Computed values

## ZnH2O2, two-dimensional structure
DFT (LDA) results
valence band maximum below the vacuum level: 3.89 eV

## ZrTi2Nb2N5 (space group R3m, No. 160)
PET-OMat-S (machine-learned potential) results
C44: 166.4 GPa

## trigonal YOF
DFT (PBEsol) results
length of lattice vector a: 3.773 angstrom
cell parameter along the c axis: 18.81 angstrom
mass density: 5.322 g cm⁻³
mean nearest-neighbor separation: 2.304 angstrom
experimental value: a = 3.797, c = 18.89 Å (rhombohedral, hexagonal axes, stoichiometric), density 5.23 g/cm³ (rhombohedral, powder, X-ray density, X-ray diffraction)

## AuAlSb4O12 (space group P2/m, No. 10), (010) biaxial strain, ε = -0.8%
DFT (PBE) results
remark: doubtful
mean density of states in a window of roughly ±0.4 eV centred on E_F: 0.101 states/eV per atom

## C (space group R-3m, No. 166), initial space group R-3m, form 2
rev-vdW-DF2 results
energy relative to the P63/mmc phase: 6.16 meV atom⁻¹

## AlB2-type ThAl2, +1.2% [0001] uniaxial strain
DFT (PBEsol) results
mean atomic volume: 22.9 Å³/atom
experimental value: unstrained ThAl2 (P6/mmm): volume 23.13 Å³/atom (diffraction)

## CoNi2Si6 (space group P-3m1, No. 164)
rSCAN results
mean density of states in a window of roughly ±0.2 eV centred on E_F: 0.163 states/eV per atom

## MnFeCo2 (space group Imm2, No. 44), (001) biaxial strain, ε = +2.4%
DFT (LDA) results
magnetic moment: 2.29 Bohr magnetons per atom

## K4Cd2CS2 (space group P4/mmm, No. 123)
revPBE results
mean atomic volume: 29.7 Å³/atom

## Mg3ZnO4 (space group C2/m), +1.5% biaxial strain in the (001) plane
PET-OMat-S (machine-learned potential) results
min. optical phonon freq. at Γ (imag. as negative): 126.4 cm⁻¹

## CuMnV2S7 (space group C2)
DFT (PBEsol) results
mean atomic volume: 19.4 Å³/atom

## tetragonal Ruddlesden-Popper Sr3Hf2O7, +1.6% (001) biaxial strain, out-of-plane dimension fixed
DFT (r2SCAN) results
m_e*: 0.53 mₑ

## Ni8CO (space group P4/mmm, No. 123), +1% [001] uniaxial strain
PET-OMat-S (machine-learned potential) results
mean atomic volume: 11.2 Å³/atom

## TaNbP4 (space group Cm, No. 8), +3.6% strain along the [100] axis, no transverse cell relaxation
DFT (PBEsol) results
ΔE vs. the undeformed cell: 23.10 meV atom⁻¹
stress along the uniaxial loading direction (positive for tension): 12.68 GPa

## SnSiO4 (space group Cmmm, No. 65), +1.5% (010) biaxial strain, out-of-plane dimension fixed
GW (G₀W₀@PBE) results
calculated band gap: 3.60 eV

## Ba2SrSn3O9 (space group P4/mmm, No. 123), using the Ba2SrTi3O9 cell parameters
DFT (r2SCAN) results
remark: doubtful
directional harmonic mean hole mass ⟨1/m_h*⟩⁻¹: 1.319 mₑ

## zinc-blende SiGe (space group F-43m), +1.5% biaxial strain in the (001) plane, other dimensions held
GW (G₀W₀@PBE) results
calculated band gap: 0.87 eV
experimental value: Si0.5Ge0.5 (alloy, amorphous): optical gap 1.43 eV (film, hydrogenated a-Si,Ge:H, about 50 at.% Ge, magnetron sputtered, Tauc plot)

## TaNbP2 (space group Imm2, No. 44), +1.5% [010] uniaxial strain
PET-MAD-S 1.6 (machine-learned potential) results
ΔE vs. the undeformed cell: 2.600 meV atom⁻¹
stress along the uniaxial loading direction (positive for tension): 3.502 GPa

## InScN2 (space group P3m1, No. 156)
PET-MAD-S 1.6 (machine-learned potential) results
bulk elastic modulus: 133 GPa

## rhombohedral Bi2Se3 (space group R-3m, No. 166)
DFT (LDA) results
remark: without LO-TO splitting
ω_max(Γ): 180 cm⁻¹
experimental value: highest zone-centre phonon 180 cm⁻¹ (bulk A1g(2) mode, cooled in He-flow cryostat, Raman scattering)

## NaS (space group P63/mmc, No. 194)
TPSS results
mean density of states in a window of roughly ±0.2 eV centred on E_F: 1.994 states/eV per atom
Fermi velocity averaged over the Fermi surface: 1.237 10⁵ m/s

## SnZnO2 (space group P4mm, No. 99)
revPBE+D3 results
remark: doubtful: it includes the strain energy of another functional's geometry
heat of formation: -1.08 eV atom⁻¹

## KCl, -3.6% (001) biaxial strain, out-of-plane dimension fixed
DFT (PBE) results
mean in-plane stress σ_∥ (positive = tensile): -2.035 GPa

## HfZrBr8 (space group P2, No. 3), using the HfZrCl8 cell parameters
HSE06@PBE results
calculated direct gap E_g,dir: 3.812 eV

## K4ZnBiAs (space group R3m, No. 160), (10-10) biaxial strain, ε = -1%
PET-OMAD-S (machine-learned potential) results
mean atomic volume: 38.9 Å³/atom

## Hf3CN2 (space group P2/m, No. 10)
PET-OMAD-S (machine-learned potential) results
heat of formation: -1.69 eV atom⁻¹

## K2TaNbO6 (space group P4mm, No. 99)
DFT (PBEsol) results
mean atomic volume: 12.7 Å³/atom

## YC2 (space group P6/mmm), on the lattice of YB2
PW91 results
calculated band gap: 0.00 eV
experimental value: unstrained YC2 (CaC2 type (C11a), body-centred tetragonal, I4/mmm): band gap 0 eV (a metal, no gap)

## NiAg (space group Cmmm)
MACE-MPA-0 (machine-learned potential) results
mean atomic volume: 14.7 Å³/atom

## NaAl2P (space group P6222)
DFT (PBE) results
mass density: 2.103 g cm⁻³
mean nearest-neighbor separation: 2.627 angstrom
length of lattice vector a: 5.975 angstrom
cell parameter along the c axis: 8.269 angstrom
avg. NN distance at the Na site (12 neighbors): 3.312 angstrom

## MnP-type PdGe (space group Pnma)
MACE-MPA-0 (machine-learned potential) results
heat of formation: -0.46 eV atom⁻¹

## Eu2Ni12Ga5 (space group R-3m, No. 166)
PBE+U results
mean atomic volume: 13.9 Å³/atom